Simulation summary

Q: What does DFT-LDA give for AuIn2 (space group Fm-3m) (+0.5% biaxial strain in the (110) plane) (remark: without LO-TO splitting)?
A: The maximum zone-center phonon frequency (no LO-TO splitting) is 139 cm^-1.

Q: What does GGA-PBEsol give for CdNi6Ta (space group P4/mmm) (remark: without LO-TO splitting)?
A: The maximum zone-center phonon frequency (no LO-TO splitting) is 261 cm^-1.

Q: What does PET-OMAD-S (machine-learned potential) give for PtS2Se2Sn (space group C2) (remark: without LO-TO splitting)?
A: The maximum zone-center phonon frequency (no LO-TO splitting) is 334 cm^-1.

Task: estimate the MACE-MPA-0 (machine-learned potential) result for Ge6O8Si (space group F-43m) (remark: without LO-TO splitting).
Answer: maximum zone-center phonon frequency (no LO-TO splitting) 806 cm^-1

Q: What does r²SCAN give for Fe3CoSn8 (space group P422) (remark: without LO-TO splitting)?
A: The maximum zone-center phonon frequency (no LO-TO splitting) is 209 cm^-1.

Q: What does GFN1-xTB (tight binding) give for AlBGa3P5 (space group R3m) (remark: without LO-TO splitting)?
A: The maximum zone-center phonon frequency (no LO-TO splitting) is 652 cm^-1.

Q: What does r²SCAN give for LaAuCo2 (space group R3m) (remark: without LO-TO splitting)?
A: The maximum zone-center phonon frequency (no LO-TO splitting) is 261 cm^-1.

Q: What does HSE give for Hf2PdW (space group P4/mmm) ([110] axis strained by +4.5%, remaining dimensions unchanged) (remark: without LO-TO splitting)?
A: The maximum zone-center phonon frequency (no LO-TO splitting) is 161 cm^-1.

In experiments on unstrained CuGeO3 (Pmma), the highest zone-centre phonon is 879 cm⁻¹ (Raman scattering).
Task: estimate the HSE06+D3(BJ) result for orthorhombic CuGeO3 (space group Pmma) (-1.5% uniaxial strain along [010], other dimensions held) (remark: not the ground state; without LO-TO splitting).
Answer: maximum zone-center phonon frequency (no LO-TO splitting) 905 cm^-1

Q: What does PET-OMAD-S (machine-learned potential) give for BaMgSr2 (space group P4mm) (remark: without LO-TO splitting)?
A: The maximum zone-center phonon frequency (no LO-TO splitting) is 161 cm^-1.

Task: estimate the r²SCAN result for Pt2AgAu5 (space group I4/mmm) (remark: without LO-TO splitting).
Answer: maximum zone-center phonon frequency (no LO-TO splitting) 170 cm^-1

Q: What does HSE give for ZnPbF6 (space group R-3) (+2% uniaxial strain along [1-100]) (remark: without LO-TO splitting)?
A: The maximum zone-center phonon frequency (no LO-TO splitting) is 584 cm^-1.

Q: What does r²SCAN give for AsGaIn4P4 (space group I-4m2) (under 1 GPa pressure) (remark: without LO-TO splitting)?
A: The maximum zone-center phonon frequency (no LO-TO splitting) is 346 cm^-1.

Q: What does r²SCAN give for Al3NP2 (space group P3m1) (under 20 GPa pressure) (remark: without LO-TO splitting)?
A: The maximum zone-center phonon frequency (no LO-TO splitting) is 784 cm^-1.

Task: estimate the HSE result for CsS3Si (space group P-1) (remark: doubtful: the cell's symmetry or starting geometry may have kept it from a lower structure; without LO-TO splitting).
Answer: maximum zone-center phonon frequency (no LO-TO splitting) 573 cm^-1

Task: estimate the GGA-PBEsol result for Br6ScSnTl (space group P312) ([1-100] axis strained by +1.5%, remaining dimensions unchanged) (remark: without LO-TO splitting).
Answer: maximum zone-center phonon frequency (no LO-TO splitting) 225 cm^-1